First-principles data

At the r²SCAN level, G-phase Hf6Ni16Ge7 shows a V/N of 13 Å^3/atom.
According to r2SCAN+rVV10, HgSnS (space group P21/m, No. 11) has a density of 7.08 g/cm3, a decomposition energy (negative if stable) of 91 meV/atom, a cohesive energy of the solid of 2.66 eV atom⁻¹ and a density of states at the Fermi level of 0.03 per eV per atom.
In the lab, YSe (Fm-3m) shows a bulk modulus of 82 GPa (powder, high-pressure energy-dispersive XRD). At the r2SCAN+rVV10 level, NaCl-type yttrium monoselenide shows a bulk modulus K of 88 GPa.
According to r2SCAN+rVV10, Y4Ni3Bi8 (space group P-4m2, No. 115) has a magnetic moment per atom of 0.0 Bohr magnetons per atom.